DFT results

Crystal; Symmetry; Theory; Result; measured
Sr3InP3; Pnma; DFT-HSE06; "computed minimum direct energy gap 1.43 eV; computed electronic band gap Eg with SOC included 1.42 eV"; -
double perovskite Ba2LuNbO6; -; DFT-HSE06; "computed minimum direct energy gap 4.59 eV; computed electronic band gap Eg with SOC included 4.56 eV; ρ_calc 7.21 g cm⁻³; decomposition energy (negative if stable) -59 meV atom⁻¹"; -
ZnBe3Te4 (zinc beryllium telluride); I-42m, No. 121; DFT-HSE06; "computed minimum direct energy gap 2.72 eV; computed electronic band gap Eg with SOC included 2.41 eV"; -
SrMn2Sb2 (strontium manganese antimonide); P-3m1, No. 164; DFT-HSE06; computed minimum direct energy gap 2.02 eV; -
ordered CdSn0.5Si0.5N2; Pmn21, No. 31; DFT-HSE06; computed minimum direct energy gap 1.34 eV; -
ordered Cd0.2Zn0.8S; P3m1, No. 156; DFT-HSE06; "computed minimum direct energy gap 2.57 eV; computed electronic band gap Eg with SOC included 2.54 eV"; Cd0.2Zn0.8S (alloy, F-43m): band gap 3.25 eV (film, 190 nm, optical absorption)
kyawthuite (BiSbO4); -; DFT-HSE06; computed minimum direct energy gap 4.41 eV; -
SrSnGeO5; P-1, No. 2; DFT-r2SCAN; computed minimum direct energy gap 3.26 eV; -